When LiAgSe [F4̄3m] (lattice parameters set to LiAgS values) is calculated with HSE06 hybrid DFT, the calculated band gap is 1.40 eV.
When K2NaCl3 [P-3m1] (+2.4% biaxial strain in the (0001) plane) is calculated with HSE06@PBE, the calculated band gap is 6.10 eV.
We ran PBE0@PBE on InGa₂N₃ [R3] (ε_biax = +2.4% in the (0001) plane, all other strains zero) and found that its calculated band gap is 2.14 eV.
When a sheet of Tl2O is calculated with HSE06@PBE, the calculated band gap is 1.48 eV.
When ordered Sr₀.₅Ba₀.₅RuO₃ [Fm3̄m] (biaxially strained by -1.5% in the (001) plane) is calculated with AM05, the calculated band gap is 0.00 eV.
We ran HSE06@PBE on Pb2ZrHfO6 [R3m] and found that its calculated band gap is 4.43 eV.
We ran GLLB-SC on ordered CdSe₀.₅Te₀.₅ [P3m1] (biaxially strained by -1.5% in the (0001) plane) and found that its calculated band gap is 0.66 eV.
We ran DFT-LDA on AgCuAl3 [Cm] (+2.4% uniaxial strain along [100], other dimensions held) and found that its calculated band gap is 0.00 eV.
When HfTiN [Pmn2₁] is calculated with rSCAN, the calculated band gap is 0.00 eV.
When ordered ZnS₀.₇₅Se₀.₂₅ [Pm] (+0.75% [001] uniaxial strain) is calculated with DFT-LDA, the calculated band gap is 1.55 eV.
We ran WC on PbSi2C3 [Imm2] and found that its calculated band gap is 0.74 eV.
We ran PW91 on palladium diselenide [Pa3̄] (-3% [111] uniaxial strain) and found that its calculated band gap is 0.00 eV. In experiments on unstrained PdSe2 (layered pentagonal, Pbca), the band gap is 0.5 eV (optical transmission and reflection).
We ran LAK on Ca₂TiSnO₆ [Amm2] and found that its calculated band gap is 3.28 eV.
When Cd₂InAlO₅ [P6₃/mmc] is calculated with HSE06@PBE, the calculated band gap is 1.76 eV.
When antimony selenide [Pnma] (+3% [010] uniaxial strain) is calculated with PBE+D3(BJ), the calculated band gap is 0.67 eV. In experiments on unstrained Sb2Se3 (orthorhombic, Pnma), the band gap is 1.2 eV (0 K, approximate).
We ran mBJ on Hf₃GeO₈ [R3̄] and found that its calculated band gap is 5.35 eV.
We ran mBJ on zirconium germanate [Cmmm] and found that its calculated band gap is 2.76 eV.
When ordered In₀.₅Ga₀.₅P [P3m1] is calculated with HSE06@PBE, the calculated band gap is 1.38 eV. Measurements on In0.5Ga0.5P (phase not stated) find a band gap of 1.8 eV.
When BaSr₂Ti₂SnO₉ [P3m1] is calculated with DFT (PBE), the calculated band gap is 2.45 eV.
We ran HSE06@PBE on ordered WSe₀.₇₅Te₁.₂₅ [Pm] and found that its calculated band gap is 1.17 eV.
We ran revPBE on rock salt indium phosphide [Fm3̄m] and found that its calculated band gap is 0.00 eV. When InP (phase not stated) is measured, the band gap is 1.35 eV (direct, approximate).
When 1T-ferrous chloride [P3̄m1] (biaxially strained by -3% in the (0001) plane) is calculated with rev-vdW-DF2, the calculated band gap is 0.00 eV.
We ran HSE06@PBE on alpha-quartz silica and found that its calculated band gap is 7.53 eV. Experiment gives it a band gap of 9.0 eV (quartz, approximate).
We ran DFT (PBEsol) on CuH₂ [P4₂/mnm] and found that its calculated band gap is 0.00 eV.
When Li3Al2 [R-3m] (+3% biaxial strain in the (0001) plane, other dimensions held) is calculated with RPBE, the calculated band gap is 0.00 eV.
We ran r2SCAN meta-GGA on ordered ScIn₀.₅Ga₀.₅YN₃ [C2] and found that its calculated band gap is 1.64 eV.
When ordered Cs₀.₅K₀.₅HF₂ [I422] (biaxially strained by +1.6% in the (001) plane) is calculated with DFT-LDA, the calculated band gap is 6.21 eV.
We ran DFT-LDA on Ga5Al2SbAs6 [R3m] (at 2 GPa) and found that its calculated band gap is 0.00 eV.
We ran DFT (PBEsol) on MgNb₃ [Pm3̄n] and found that its calculated band gap is 0.00 eV.
We ran mBJ on GeSb₂Se₄ [I4̄m2] (at 0.5 gigapascals) and found that its calculated band gap is 0.00 eV.
When MgCdHF₃ [Cmcm] (lattice parameters set to MgZnHF₃ values) is calculated with HSE03, the calculated band gap is 6.43 eV.
We ran HSE06@PBE on a two-dimensional (2D) nanosheet of Sb₂AsPSe₈ and found that its calculated band gap is 1.13 eV.